First-principles data

When LiInTe2 (R-3m) is calculated with DFT (PBEsol), the stiffness matrix element C33 is 45.48 GPa, the stiffness matrix element C44 is 21.16 GPa, the Poisson's ratio (Voigt–Reuss–Hill average) is 0.252, the polycrystalline longitudinal elastic wave velocity vl is 3.224 km s⁻¹, the S-wave velocity of the polycrystalline material is 1.856 km s⁻¹ and the Debye temperature from elastic constants is 206.4 K.
When 1T-SnSe2 (P-3m1) is calculated with PBE+D3(BJ), the stiffness matrix element C33 is 30.97 GPa, the stiffness matrix element C44 is 10.76 GPa and the Poisson's ratio (Voigt–Reuss–Hill average) is 0.260.
When α-germanium monotelluride is calculated with DFT-LDA, the stiffness matrix element C33 is 63.00 GPa, the stiffness matrix element C44 is 45.10 GPa, the Poisson's ratio (Voigt–Reuss–Hill average) is 0.202, the polycrystalline longitudinal elastic wave velocity vl is 3.853 km s⁻¹, the S-wave velocity of the polycrystalline material is 2.355 km s⁻¹ and the Debye temperature from elastic constants is 262.2 K. Measurements on it find a Poisson's ratio of 0.27 (resonant ultrasound spectroscopy at room temperature), a longitudinal speed of sound of 3.3 km/s (polycrystal, resonant ultrasound spectroscopy), a transverse speed of sound of 1.74 km/s (polycrystal, 300 K, resonant ultrasound) and a Debye temperature of 205 K (trigonal, distorted NaCl, calorimetric, 3-D Debye fit to heat capacity, 50 K to room temperature).
When GaAlAs2 (P3m1) is calculated with DFT (PBEsol), the stiffness matrix element C33 is 151.1 GPa and the stiffness matrix element C44 is 32.31 GPa.
When rhombohedral ordered Sn1.5Ge1.5P4 (R-3m, no. 166) is calculated with DFT (PBE), the stiffness matrix element C33 is 87.57 GPa, the stiffness matrix element C44 is 7.82 GPa, the Poisson's ratio (Voigt–Reuss–Hill average) is 0.421, the polycrystalline longitudinal elastic wave velocity vl is 4.271 km s⁻¹, the S-wave velocity of the polycrystalline material is 1.574 km s⁻¹ and the Debye temperature from elastic constants is 189.3 K.
When hexagonal InY6Li (P-6m2, no. 187) is calculated with DFT (PBE), the stiffness matrix element C33 is 67.11 GPa and the stiffness matrix element C44 is 21.40 GPa.
When 2H-zinc(II) selenide is calculated with DFT (PBE), the stiffness matrix element C33 is 113.5 GPa, the stiffness matrix element C44 is 22.20 GPa, the Poisson's ratio (Voigt–Reuss–Hill average) is 0.297, the polycrystalline longitudinal elastic wave velocity vl is 4.269 km s⁻¹, the S-wave velocity of the polycrystalline material is 2.293 km s⁻¹ and the Debye temperature from elastic constants is 265.7 K. When ZnSe (F-43m) is measured, the longitudinal speed of sound is 4.58 km/s, the transverse speed of sound is 2.46 km/s and the Debye temperature is 276 K (calorimetric, T→0 limit from published cryogenic heat capacities). When ZnSe (zinc blende, F-43m) is measured, the Poisson's ratio is 0.28.
When rhombohedral Al6MoO12 (R-3, no. 148) is calculated with DFT (PBEsol), the stiffness matrix element C33 is 359.3 GPa, the stiffness matrix element C44 is 143.5 GPa, the Poisson's ratio (Voigt–Reuss–Hill average) is 0.279, the polycrystalline longitudinal elastic wave velocity vl is 9.428 km s⁻¹, the S-wave velocity of the polycrystalline material is 5.222 km s⁻¹ and the Debye temperature from elastic constants is 830.8 K.
When tetragonal InAl2As3 (I-4m2, no. 119) is calculated with DFT (PBEsol), the stiffness matrix element C33 is 95.00 GPa, the stiffness matrix element C44 is 44.55 GPa, the Poisson's ratio (Voigt–Reuss–Hill average) is 0.280, the calculated Vickers hardness (empirical relation) is 5.185 GPa, the polycrystalline longitudinal elastic wave velocity vl is 5.030 km s⁻¹ and the S-wave velocity of the polycrystalline material is 2.782 km s⁻¹.
We ran DFT (PBE) on tetragonal ordered ZnS0.5Se0.5 (P-4m2, no. 115) and found that its stiffness matrix element C33 is 87.80 GPa, its stiffness matrix element C44 is 40.62 GPa, its Poisson's ratio (Voigt–Reuss–Hill average) is 0.296, its polycrystalline longitudinal elastic wave velocity vl is 4.749 km s⁻¹, its S-wave velocity of the polycrystalline material is 2.556 km s⁻¹ and its Debye temperature from elastic constants is 303.9 K.
We ran PBE+D3 on rhombohedral lithium bismuthate (R-3c, no. 167) and found that its stiffness matrix element C33 is 135.3 GPa, its stiffness matrix element C44 is 66.26 GPa, its Poisson's ratio (Voigt–Reuss–Hill average) is 0.271, its polycrystalline longitudinal elastic wave velocity vl is 4.962 km s⁻¹, its S-wave velocity of the polycrystalline material is 2.782 km s⁻¹ and its Debye temperature from elastic constants is 396.4 K.
When tetragonal TaCo2Al (P4/mmm, no. 123) is calculated with DFT (PBEsol) (remark: doubtful), the stiffness matrix element C33 is 199.5 GPa.
When hexagonal Nb3Se4 (P63/m, no. 176) is calculated with DFT (r2SCAN), the stiffness matrix element C33 is 170.0 GPa, the stiffness matrix element C44 is 62.74 GPa, the Poisson's ratio (Voigt–Reuss–Hill average) is 0.249, the polycrystalline longitudinal elastic wave velocity vl is 4.647 km s⁻¹, the S-wave velocity of the polycrystalline material is 2.686 km s⁻¹ and the Debye temperature from elastic constants is 316.6 K.
We ran DFT (r2SCAN) on trigonal MgBe3O4 (P3m1, no. 156) and found that its stiffness matrix element C33 is 429.2 GPa and its stiffness matrix element C44 is 50.59 GPa.
When trigonal ordered Si0.5Ge0.5 (P3m1, no. 156) is calculated with DFT (PBEsol), the stiffness matrix element C33 is 171.2 GPa, the stiffness matrix element C44 is 49.85 GPa, the Poisson's ratio (Voigt–Reuss–Hill average) is 0.223, the calculated Vickers hardness (empirical relation) is 8.382 GPa, the polycrystalline longitudinal elastic wave velocity vl is 6.318 km s⁻¹ and the S-wave velocity of the polycrystalline material is 3.774 km s⁻¹.
We ran DFT (r2SCAN) on Ba3ZrTi2O9 (P-3m1) and found that its stiffness matrix element C33 is 325.0 GPa and its stiffness matrix element C44 is 108.5 GPa.
When tetragonal CsKMgTe2 (P-4m2, no. 115) is calculated with DFT (PBEsol), the stiffness matrix element C33 is 36.10 GPa, the stiffness matrix element C44 is 5.15 GPa, the Poisson's ratio (Voigt–Reuss–Hill average) is 0.350, the polycrystalline longitudinal elastic wave velocity vl is 2.827 km s⁻¹, the S-wave velocity of the polycrystalline material is 1.357 km s⁻¹ and the Debye temperature from elastic constants is 132.0 K.
We ran GFN1-xTB (tight binding) on rhombohedral SnSi13 (R3, no. 146) (lattice fixed to that of GeSi13) and found that its stiffness matrix element C33 is 167.5 GPa, its stiffness matrix element C44 is 39.93 GPa, its Poisson's ratio (Voigt–Reuss–Hill average) is 0.294, its polycrystalline longitudinal elastic wave velocity vl is 7.672 km s⁻¹, its S-wave velocity of the polycrystalline material is 4.144 km s⁻¹ and its Debye temperature from elastic constants is 490.3 K.
When trigonal ordered AlAs0.5Sb0.5 (P3m1, no. 156) is calculated with DFT (PBE), the stiffness matrix element C33 is 121.3 GPa and the stiffness matrix element C44 is 26.42 GPa.
When alpha-stannous oxide is calculated with r2SCAN+rVV10, the stiffness matrix element C33 is 42.23 GPa, the stiffness matrix element C44 is 33.38 GPa and the Poisson's ratio (Voigt–Reuss–Hill average) is 0.228.
We ran DFT-LDA on wurtzite aluminum antimonide (P63mc, no. 186) and found that its stiffness matrix element C33 is 116.8 GPa and its stiffness matrix element C44 is 23.70 GPa.
We ran DFT (PBEsol) on tetragonal CoCuAl (I4mm, no. 107) and found that its stiffness matrix element C33 is 205.9 GPa, its stiffness matrix element C44 is 131.6 GPa, its Drude plasma energy ħω_p averaged over directions is 4.464 eV, its intraband plasma frequency ωp (E ∥ ab) is 4.282 eV, its unscreened plasma frequency along c is 4.808 eV and its directionally averaged resistivity–mean free path product is 11.86 10⁻¹⁶ Ω m².
We ran DFT-LDA on MgCdTe2 (I-42d) and found that its stiffness matrix element C33 is 54.39 GPa and its stiffness matrix element C44 is 18.12 GPa.
We ran DFT (PBEsol) on hexagonal ScIrAs (P-62m, no. 189) and found that its stiffness matrix element C33 is 265.4 GPa, its stiffness matrix element C44 is 69.27 GPa, its Poisson's ratio (Voigt–Reuss–Hill average) is 0.304, its polycrystalline longitudinal elastic wave velocity vl is 5.165 km s⁻¹, its S-wave velocity of the polycrystalline material is 2.740 km s⁻¹ and its Debye temperature from elastic constants is 361.0 K.